Computed values

When ZnCdS2(100) surface in Pna21, no. 33 (10.2 Å film) is calculated with r2SCAN meta-GGA, the E_vac − E_CBM is 3.96 eV.

We ran DFT (PBEsol) on V_F (q = 0) (site 4 of 6) in K2AsHF6 in P1, no. 1 (30-atom cell) and found that its total magnetic moment per cell is 1 μB and its maximum atom-resolved spin moment is 0.158 μB.

We ran r2SCAN meta-GGA on Ti_La in ZnFeLa2O6 in R-3, no. 148 (1 in 8) and found that its total magnetic moment per cell is 17 μB and its maximum atom-resolved spin moment is 3.947 μB.

We ran PET-MAD-S 1.6 (machine-learned potential) on V_S (q = 0) (next to 2 Ta and 1 Zr) in a sheet of TaZr2S6 (27-atom cell, from the pure elements) and found that its E_form is 2.70 eV.

When Hf substituting for Zr (next to 3 N) in Zr3CN in R3m (1 in 21) is calculated with r2SCAN meta-GGA, the a is 3.311 Å, the cell length c is 23.84 Å, the average distance from the dopant site to its 3 nearest neighbors is 2.220 Å and the ΔV/V (per-atom volumes) is -0.231 %.

We ran DFT (PBEsol) on the (100) surface of MoPd3 in I4/mmm (5.7 Å film) and found that its workfunction is 4.82 eV.

When a neutral N interstitial in BaAgZn2 in R-3m (32-atom cell, from the pure elements) is calculated with BEEF-vdW (remark: doubtful: it includes the strain energy of another functional's geometry), the E_form is -0.26 eV.

When La_Hf in Ni2HfSi2 in I4/mmm, no. 139 (1 in 5) is calculated with DFT-LDA, the D(E) averaged from about 0.4 eV below to about 0.4 eV above EF is 0.577 states/eV per atom.

When Co2Fe3 in I4/mmm, no. 139 is calculated with DFT (PBEsol), the average volume per atom is 11.0 A^3/atom.

When Al6CuCo5(010) surface in Cmmm, no. 65 (6.1 Å film) is calculated with DFT (PBEsol), the workfunction is 4.83 eV.

We ran mTASK on Si_Pb in clausthalite (lead(II) selenide) (25% Si) and found that its calculated widest band gap in the vicinity of the Fermi level is 0.805 eV and its calculated E_gap (HOMO-LUMO) is 0.805 eV. As measured, undoped PbSe (Fm-3m) has a band gap of 0.27 eV (powder, diffuse reflectance).

When Cu3Au-type Pt3Cr is calculated with DFT-LDA, the net magnetic moment μ is 0.66 μB per atom. In experiments on it, the saturation moment per atom is 0.545 μB (Cu3Au type, 0 K, ordered state).